Calculated properties

Compound & Space group & System & Theory & Mean atomic volume [Å³ per atom] & expt. \\
\hline
orthorhombic N2 V1 W1 & Pmm2, No. 25 & - & GGA-PBEsol & 9.3 & - \\
orthorhombic Ag1 Au2 In1 Sn4 & Pmn2$_{1}$, No. 31 & at 0.5 GPa & GGA-PBE & 25.4 & - \\
hexagonal Mo1 N5 Ti4 & P$\bar{6}$m2, No. 187 & - & GGA-PBEsol & 9.6 & - \\
monoclinic As4 Ba3 Cd2 & C2/m, No. 12 & - & CHGNet 0.3.0+D3(BJ) (machine-learned potential) & 29.1 & volume 29.56 Å³/atom (296 K, diffraction) \\
orthorhombic Cu1 F2 & Pbca, No. 61 & - & r²SCAN+D3(BJ) & 10.8 & Cu1 F2 (P21/c): volume 11.57 Å³/atom (diffraction) \\
cubic Al1 Nb1 W2 & Fm$\bar{3}$m, No. 225 & - & LAK & 16.6 & - \\
demicheleite-(Br) (BiSBr) & Pnma & +1.2% uniaxial strain along [001] & PBE+D3(BJ) & 26.9 & unstrained BiSBr (Pnma): volume 26.00 Å³/atom (diffraction) \\
YVAs2 & P4/mmm & -3% biaxial strain in the (001) plane & GGA-PBEsol & 19.2 & - \\
CuAu-ordered Ga2PAs & P-4m2 & - & r²SCAN & 21.5 & - \\
hexagonal B1 N1 & P$\bar{6}$m2, No. 187 & - & rev-vdW-DF2 & 8.9 & B1 N1 (F-43m): volume 5.91 Å³/atom (diffraction) \\
rhombohedral Au1 In1 O2 & R$\bar{3}$m, No. 166 & - & GGA-PBEsol & 14.7 & - \\
orthorhombic Al2 As6 In5 P1 & Imm2, No. 44 & -0.5% biaxial strain in the (001) plane & GGA-PBEsol & 26.1 & - \\
monoclinic Al1 O3 Sc1 & Cm, No. 8 & - & PET-OMat-S+D3(BJ) (machine-learned potential) & 11.2 & Al1 O3 Sc1 (Pnma): volume 9.30 Å³/atom (293 K, diffraction) \\
C15 YIr$_{2}$ & Fd$\bar{3}$m, No. 227 & - & MACE-MPA-0 (machine-learned potential) & 18.2 & volume 17.75 Å³/atom (diffraction) \\
trigonal Au1 Sb1 Se2 & P3m1, No. 156 & - & DFT-LDA & 27.8 & - \\
rutile CrO$_{2}$ & - & +0.5% uniaxial strain along [001] & GGA-PBEsol & 9.3 & unstrained CrO2 (P42/mnm): volume 9.50 Å³/atom (diffraction) \\